First-principles data

Crystal & Symmetry & Case & lab value & Functional & Remark & Result \\
\hline
Cu3AgCd2Si2Se8 & C2 & - & - & WC & - & theoretical direct gap Eg,dir 0.228 eV \\
monoclinic ordered HfPtS1.5Se2.5 & Pm, no. 6 & - & - & rev-vdW-DF2 & doubtful: the gap is so narrow that the bands may be crossed or inverted & theoretical direct gap Eg,dir 0.201 eV \\
KTaO3 & R-3 & - & KTaO3 (Pm-3m): smallest direct gap = 4.35 eV (single crystal, spectroscopic ellipsometry), shear modulus = 124 GPa, Young's modulus = 316 GPa, Poisson's ratio = 0.27 & HSE & - & theoretical direct gap Eg,dir 6.251 eV; G_VRH 36.18 GPa; VRH Young's modulus 94.41 GPa; relative energy vs. the Pm-3m polymorph 20.21 meV atom⁻¹; Poisson's ratio (Voigt–Reuss–Hill average) 0.305; longitudinal sound speed in the polycrystalline material 4.717 km s⁻¹ \\
monoclinic SnSO3 & P2_1/m, no. 11 & - & - & AM05 & - & theoretical direct gap Eg,dir 2.803 eV \\
monoclinic CdAl4Se7 & C2/c, no. 15 & - & - & r²SCAN & - & theoretical direct gap Eg,dir 1.389 eV \\
HgZnO2 & R-3m & -2.4% biaxial strain in the (10-10) plane, other dimensions held & - & DD-r2SCANH & - & theoretical direct gap Eg,dir 3.044 eV \\
Te2Se & R3m & at 1.5 GPa & - & EV93 & - & theoretical direct gap Eg,dir 0.786 eV \\
orthorhombic Cd2ZnSSe2 & Cmc2_1, no. 36 & -1.2% [100] uniaxial strain & - & r2SCAN50 & - & theoretical direct gap Eg,dir 4.465 eV \\
trigonal Y3LuSc2O9 & P3m1, no. 156 & - & - & GGA-PBEsol & - & theoretical direct gap Eg,dir 3.689 eV \\
HfTiFe3P2 & R3m & - & - & r²SCAN & - & theoretical direct gap Eg,dir 1.069 eV \\
triclinic C51H33Cl3O4S4 & P1, no. 1 & - & - & HSE06+D3 & - & theoretical direct gap Eg,dir 3.541 eV; hole eff. mass (directional harmonic avg.) 4.075 mₑ \\
monoclinic gold trichloride & P2_1/c, no. 14 & pressurized to 1 GPa & - & B1WC & - & theoretical direct gap Eg,dir 2.431 eV \\
monoclinic In4B2N4AsP & Cm, no. 8 & - & - & HSE & - & theoretical direct gap Eg,dir 0.430 eV; hole eff. mass (directional harmonic avg.) 0.136 mₑ \\
trigonal Sn3Br2I4 & P-3m1, no. 164 & - & - & vdW-DF-cx & - & theoretical direct gap Eg,dir 1.714 eV \\
triclinic CuAgCdSiSe2Te2 & P1, no. 1 & - & - & HSE & - & theoretical direct gap Eg,dir 1.219 eV \\
monoclinic HfS2Br2 & C2/m, no. 12 & - & - & PBE0 & - & theoretical direct gap Eg,dir 3.339 eV \\